[DFT (LDA)] LiIO3 (P63), at 10 GPa: calculated E_gap = 2.48 eV; vs experimental value: LiIO3 (P63) at ambient pressure: band gap 4.0 eV (room-temperature experimental gap)
[DFT-HSE06] rhombohedral Cs2K2ZnP2 (R-3m), ε_biax = +1.5% in the (11-20) plane, all other strains zero: calculated E_gap = 1.52 eV
[DFT-PBEsol] tetragonal Cs2TeI4 (I4/mmm): calculated E_gap = 1.46 eV
[DFT-HSE06] Mg2AuInSe4 (Cm): calculated E_gap = 0.70 eV
[DFT-HSE06] orthorhombic LaCo2SbAs (Fmm2): calculated E_gap = 0.00 eV
[HSE12] rhombohedral In2Ga2AlP5 (R3m): calculated E_gap = 2.04 eV
[PBEsol+D3] GaAl3P2As2 (R3m), on the lattice of GaAl3P2Sb2: calculated E_gap = 0.85 eV
[DFT-r2SCAN] rhombohedral GeSiC2 (R3m), 15 GPa: calculated E_gap = 0.42 eV
[DFT-HSE06] tetragonal Sr2TiRuO6 (I4/m), 5 GPa: calculated E_gap = 0.00 eV
[TM] orthorhombic CoSn4 (Ccce): calculated E_gap = 0.00 eV
[DFT-HSE06] orthorhombic Sc3GaN4 (Cmmm): calculated E_gap = 1.58 eV
[DFT-PBEsol] AlBNP (P3m1), at 15 GPa: calculated E_gap = 0.80 eV